- CNZr2 (P4/mmm, No. 123): DFT (PBEsol) density of states within about 0.2 eV of the Fermi level 0.255 states/eV per atom, mean Fermi velocity 7.888 10⁵ m/s
- Li2Si (R-3m, No. 166): DFT (PBEsol) density of states within about 0.2 eV of the Fermi level 0.181 states/eV per atom
- AgCrSeTe (R3m, No. 160), +1.5% (0001) biaxial strain: DFT (PBEsol) density of states within about 0.2 eV of the Fermi level 0.454 states/eV per atom, mean Fermi velocity 3.529 10⁵ m/s, spin polarisation near the Fermi level 98.74 %, largest spin moment on one atom 2.913 μB, energy relative to the unstrained cell 2.508 meV/atom, mean in-plane stress, positive in tension 1.067 GPa
- rock-salt lanthanum monoarsenide: DFT-LDA (remark: doubtful) density of states within about 0.2 eV of the Fermi level 0.123 states/eV per atom
- K2NiF4-type Ba2O4Ru: LAK density of states within about 0.2 eV of the Fermi level 0.569 states/eV per atom
- CMoNTa (Pmm2, No. 25): DFT (PBEsol) density of states within about 0.2 eV of the Fermi level 0.112 states/eV per atom
- CoNi2Pt2 (Imm2, No. 44): r2SCAN+rVV10 density of states within about 0.2 eV of the Fermi level 0.930 states/eV per atom, spin polarisation near the Fermi level -66.74 %, largest spin moment on one atom 2.084 μB
- CrSe (Fm-3m), at 3 GPa: r2SCAN meta-GGA density of states within about 0.2 eV of the Fermi level 0.383 states/eV per atom, mean Fermi velocity 6.858 10⁵ m/s, spin polarisation near the Fermi level 97.45 %, largest spin moment on one atom 3.821 μB; vs experiment: CrSe (P63/mmc) at ambient pressure: ordered moment = 2.9 μB (powder, for Cr, in the basal plane, neutron diffraction)